Computed values

When WPdPt in #63 (under biaxial strain of +1.2% in the (100) plane) is calculated with PBEsol+DMFT, the calculated band gap is 0.00 eV.

When HgZn3Se4 in R3m (on the lattice of HgZn3S4) is calculated with HSE06, the calculated band gap is 1.57 eV.

Measurements on unstrained SnS2 (4-layer polytype, P63mc) find a band gap of 2.22 eV (optical absorption). We ran HISS+SOC on 4H-tin disulfide in #186 (+1.5% shear deformation between [1-100] and [11-20]) and found that its calculated band gap is 2.54 eV.

We ran HSE06 on K4IBrCl2F4 in #38 (ε_biax = -4.5% in the (001) plane, all other strains zero) and found that its calculated band gap is 3.07 eV.